HfWO₅ [I4mm, no. 107], pressure: 5 GPa / GGA-PBE / lattice constant a 5.300 Å / length of lattice vector c 9.389 Å / density 5.571 g/cm³ / mean distance to the closest neighbouring atom 1.860 Å / shortest bond length from O to its first coordination sphere 1.808 Å / longest center-to-vertex distance in the O coordination polyhedron 2.000 Å
ordered Hf₀.₅Ti₀.₅Si [Pmc2₁, no. 26], -1% uniaxial deformation along [010] / GGA-PBEsol / lattice constant a 3.703 Å / b-axis lattice constant 5.055 Å / length of lattice vector c 6.704 Å / density 7.477 g/cm³ / mean distance to the closest neighbouring atom 2.515 Å / shortest bond length from Ti to its first coordination sphere 2.628 Å
SrGd2Rh8B6 [Fmmm] / PBE+U / lattice constant a 5.537 Å / b-axis lattice constant 9.823 Å / length of lattice vector c 17.25 Å
TaW₂Mo₃C₆ [P3m1, no. 156] / r²SCAN / lattice constant a 2.934 Å / length of lattice vector c 17.04 Å / density 11.88 g/cm³ / mean distance to the closest neighbouring atom 2.196 Å / shortest bond length from Ta to its first coordination sphere 2.265 Å / longest center-to-vertex distance in the Ta coordination polyhedron 2.267 Å
beta-Si₃N₄ [P6₃/m, no. 176], -1.2% (0001) biaxial strain / GGA-PBEsol / lattice constant a 7.533 Å / length of lattice vector c 2.926 Å / density 3.239 g/cm³ / mean distance to the closest neighbouring atom 1.722 Å / shortest bond length from Si to its first coordination sphere 1.718 Å / longest center-to-vertex distance in the Si coordination polyhedron 1.734 Å; vs observed: unstrained Si3N4 (P63/m): density 3.2 g/cm³ (ceramic, hot-pressed, >95% Si3N4); unstrained Si3N4 (β, P63/m): a = 7.595, c = 2.902 Å (X-ray diffraction)
trigonal Cs3Sb2Br9 [P-3m1], -1% uniaxial strain along [1-100] / GGA-PBE / lattice constant a 8.094 Å / length of lattice vector c 9.980 Å / density 3.967 g/cm³ / mean distance to the closest neighbouring atom 3.043 Å / shortest bond length from Cs to its first coordination sphere 4.039 Å / longest center-to-vertex distance in the Cs coordination polyhedron 4.131 Å; vs observed: unstrained Cs3Sb2Br9 (layered vacancy-ordered perovskite, P-3m1): a = 7.902, c = 9.712 Å (300 K, powder XRD)
NaAuH₂O₂ [Pm, no. 6], pressure: 4 GPa / GGA-PBEsol / lattice constant a 3.273 Å / b-axis lattice constant 3.426 Å / length of lattice vector c 5.528 Å / density 7.001 g/cm³ / mean distance to the closest neighbouring atom 1.411 Å / shortest bond length from O to its first coordination sphere 0.989 Å
VSiC2 [P3m1], +1.6% biaxial strain in the (0001) plane / GGA-PBEsol / lattice constant a 3.157 Å / length of lattice vector c 10.21 Å / density 3.883 g/cm³ / mean distance to the closest neighbouring atom 1.908 Å / shortest bond length from V to its first coordination sphere 1.924 Å / longest center-to-vertex distance in the V coordination polyhedron 2.004 Å
WTaO₄ [I4̄m2, no. 119], pressure: 12 GPa / GGA-PBEsol / lattice constant a 3.939 Å / length of lattice vector c 8.202 Å / density 11.19 g/cm³ / mean distance to the closest neighbouring atom 1.970 Å / average nearest-neighbor distance at the 6-coordinate W site 2.013 Å
GeSe, two-dimensional crystal, uniaxial strain of +4.8% parallel to the shortest primitive vector / GGA-PBEsol / lattice constant a 4.133 Å / b-axis lattice constant 3.931 Å / mean distance to the closest neighbouring atom 2.490 Å / thickness between the outermost atoms 2.646 Å / shortest bond length from Ge to its first coordination sphere 2.490 Å / longest center-to-vertex distance in the Ge coordination polyhedron 2.734 Å
chalcopyrite ZnGeP₂ [I4̄2d, no. 122] / GGA-PBE / lattice constant a 5.500 Å / length of lattice vector c 10.84 Å / density 4.049 g/cm³ / mean distance to the closest neighbouring atom 2.365 Å; vs observed: a = 5.46 Å (chalcopyrite, X-ray diffraction), density 4.17 g/cm³ (chalcopyrite)
VCuCl2F [C2/m] / r²SCAN / lattice constant a 8.002 Å / b-axis lattice constant 6.834 Å / length of lattice vector c 6.739 Å / density 3.814 g/cm³ / mean distance to the closest neighbouring atom 2.243 Å / cell angle beta (conventional cell) 105.0 degrees
Ru₄Pt₂NiAl₇ [P4mm, no. 99], pressure: 4 GPa / r²SCAN / lattice constant a 3.001 Å / length of lattice vector c 20.34 Å / density 9.444 g/cm³ / mean distance to the closest neighbouring atom 2.538 Å / shortest bond length from Al to its first coordination sphere 2.469 Å / longest center-to-vertex distance in the Al coordination polyhedron 3.160 Å
MoO3, sheet / GGA-PBEsol / lattice constant a 3.678 Å / b-axis lattice constant 3.855 Å / mean distance to the closest neighbouring atom 1.761 Å / thickness between the outermost atoms 6.271 Å / shortest bond length from Mo to its first coordination sphere 1.673 Å / longest center-to-vertex distance in the Mo coordination polyhedron 2.116 Å
HfSn₃S₈ [Cmmm, no. 65], pressure: 1.5 GPa / r²SCAN / lattice constant a 9.287 Å / b-axis lattice constant 12.81 Å / length of lattice vector c 4.527 Å / density 4.877 g/cm³ / mean distance to the closest neighbouring atom 2.535 Å
Mg₄V₆WO₁₆ [I4̄3m, no. 217] / PBE+U / lattice constant a 9.408 Å
Sn2GeTe3 [P-3m1], -2% biaxial strain in the (0001) plane / GGA-PBEsol / lattice constant a 4.235 Å / length of lattice vector c 11.06 Å / density 6.698 g/cm³ / mean distance to the closest neighbouring atom 3.035 Å / shortest bond length from Te to its first coordination sphere 2.956 Å / longest center-to-vertex distance in the Te coordination polyhedron 3.122 Å
CaCd₂P₂ [P3̄m1, no. 164], +1% (0001) biaxial strain / GGA-PBEsol / lattice constant a 4.295 Å / length of lattice vector c 6.882 Å / density 4.938 g/cm³ / mean distance to the closest neighbouring atom 2.689 Å / shortest bond length from Ca to its first coordination sphere 2.973 Å / longest center-to-vertex distance in the Ca coordination polyhedron 2.973 Å; vs observed: unstrained CaCd2P2 (CaAl2Si2 type, P-3m1): a = 4.277, c = 7.031 Å (X-ray diffraction), density 4.87 g/cm³ (X-ray density, X-ray diffraction)
NaFeO₂ [C2/m, no. 12], +0.75% (001) biaxial strain / GGA-PBE / lattice constant a 5.414 Å / b-axis lattice constant 3.035 Å / length of lattice vector c 5.649 Å / density 4.192 g/cm³ / mean distance to the closest neighbouring atom 2.135 Å / shortest bond length from O to its first coordination sphere 2.050 Å; vs observed: unstrained NaFeO2 (phase not stated): density 4.05 g/cm³
Co₉Cu₅ [P3m1, no. 156], -0.8% (0001) biaxial strain / GGA-PBEsol / lattice constant a 2.446 Å / length of lattice vector c 28.65 Å / density 9.486 g/cm³ / mean distance to the closest neighbouring atom 2.426 Å / shortest bond length from Cu to its first coordination sphere 2.446 Å / longest center-to-vertex distance in the Cu coordination polyhedron 2.537 Å
CdSnPAs [R3m] / GGA-PBEsol / lattice constant a 4.247 Å / length of lattice vector c 20.61 Å / density 5.215 g/cm³ / mean distance to the closest neighbouring atom 2.567 Å / shortest bond length from P to its first coordination sphere 2.598 Å / longest center-to-vertex distance in the P coordination polyhedron 2.646 Å
ScHf₂Nb [Pmm2, no. 25], -3% (001) biaxial strain / GGA-PBEsol / lattice constant a 2.987 Å / b-axis lattice constant 4.780 Å / length of lattice vector c 5.642 Å / density 10.20 g/cm³ / mean distance to the closest neighbouring atom 2.923 Å / shortest bond length from Nb to its first coordination sphere 2.889 Å
PdNb₂S₆, two-dimensional crystal / GGA-PBEsol / lattice constant a 3.231 Å / b-axis lattice constant 17.95 Å / mean distance to the closest neighbouring atom 2.389 Å / thickness between the outermost atoms 3.649 Å
CsO [Immm, no. 71], +1% (100) biaxial strain / GGA-PBEsol / lattice constant a 4.254 Å / b-axis lattice constant 6.421 Å / length of lattice vector c 7.520 Å / density 4.816 g/cm³ / mean distance to the closest neighbouring atom 2.204 Å / shortest bond length from Cs to its first coordination sphere 2.913 Å; vs observed: CsO (Immm): a = 4.322, b = 6.43, c = 7.517 Å (diffraction, on the paper's own axes); unstrained CsO (Immm): density 4.74 g/cm³ (powder, X-ray density)